Simulation summary

We ran HSE06 on Gd3GaO (Pm-3m) (remark: doubtful: the run may have ended in a false, metastable or unconverged electronic or spin state) and found that its N(E) within ~0.4 eV of E<sub>F</sub> is 0.433 states/eV per atom, its degree of spin polarisation around E<sub>F</sub> is 29.36 % and its largest atomic spin magnetic moment is 7.012 μB.

We ran r²SCAN on HfZrNi2Si4 (P4mm) and found that its calculated density is 6.922 g/cm^3, its average nearest-neighbor distance ⟨d<sub>NN</sub>⟩ is 2.485 Å, its unit-cell parameter a is 3.676 Å, its unit cell dimension c is 8.865 Å and its average distance from Si to its 4 nearest neighbors is 2.442 Å.

We ran HSE06 on Zr<sub>4</sub>SiGe (P4/mbm, #127) (superlattice, 2/2 stacking) and found that its formation energy is -0.9 eV atom⁻¹.

We ran MS-B86bl on nickel monoboride (Cmcm, #63) and found that its formation energy is -0.2 eV atom⁻¹. Experimentally, it has a formation enthalpy of -46 kJ/mol (quoted from thermochemical reference data).

We ran r²SCAN on NbSiAs (P4/nmm) and found that its calculated density is 6.704 g/cm^3, its average nearest-neighbor distance ⟨d<sub>NN</sub>⟩ is 2.611 Å, its unit-cell parameter a is 3.501 Å, its unit cell dimension c is 7.917 Å and its average distance from Si to its 8 nearest neighbors is 2.572 Å. Measurements on it find a = 3.491, c = 7.899 Å.

When Ta4CuGa (I422) is calculated with PBEsol, the N(E) within ~0.4 eV of E<sub>F</sub> is 0.713 states/eV per atom.

When Ta<sub>3</sub>Rh intermetallic (Pm-3n, #223) is calculated with PBEsol+DMFT, the highest long-lived on-site d-electron moment in the paramagnetic (PM) phase is 0.000 μB, the maximum short-time (τ = 0) d-shell moment is 1.295 μB and the m*/m<sub>band</sub> is 1.024.

When Mg<sub>2</sub>YGe<sub>2</sub> (magnesium yttrium germanide) (I4/mmm, #139) is calculated with PBEsol, the N(E) within ~0.4 eV of E<sub>F</sub> is 0.405 states/eV per atom.

When Ti2ON (P4/mmm) is calculated with r²SCAN, the calculated density is 5.430 g/cm^3, the average nearest-neighbor distance ⟨d<sub>NN</sub>⟩ is 2.126 Å, the unit-cell parameter a is 3.007 Å, the unit cell dimension c is 4.253 Å and the average distance from N to its 6 nearest neighbors is 2.126 Å.

When HfTiAs (hafnium titanium arsenide) (I4/mmm, #139) (superlattice, 1/1 stacking) is calculated with MS1 (remark: doubtful: it includes the strain energy of another functional's geometry), the formation energy is -0.7 eV atom⁻¹.

When Ca<sub>2</sub>Pt<sub>2</sub>Al intermetallic (Immm, #71) is calculated with PBEsol, the N(E) within ~0.4 eV of E<sub>F</sub> is 0.431 states/eV per atom.

We ran PBEsol on InBiTe<sub>2</sub> (indium bismuth telluride) (R-3m, #166) and found that its compression modulus is 38 GPa.